DFT results

* EuAuGe (P-6m2): GGA-PBEsol cell volume per atom 21.7 Å3/atom [expt.: EuAuGe (Imm2): volume = 22.27 Å³/atom (diffraction)]
* Ba₃Sr (Cmmm): GGA-PBEsol cell volume per atom 56.4 Å3/atom
* Mg₂Zn₃Al (R3̄m): r²SCAN+D3(BJ) cell volume per atom 16.3 Å3/atom
* Mg₃HgO₄ (Pmm2): PET-OMat-S (machine-learned potential) cell volume per atom 13.1 Å3/atom
* SnSiS4 (I-4): r²SCAN cell volume per atom 25.4 Å3/atom
* MgZnTiSnO₆ (R3): r²SCAN cell volume per atom 10.9 Å3/atom
* LaTiO (P4/nmm): rVV10 cell volume per atom 18.2 Å3/atom
* potassium hexafluororuthenate(V) (R3̄): SevenNet-l3i5 (machine-learned potential) cell volume per atom 19.6 Å3/atom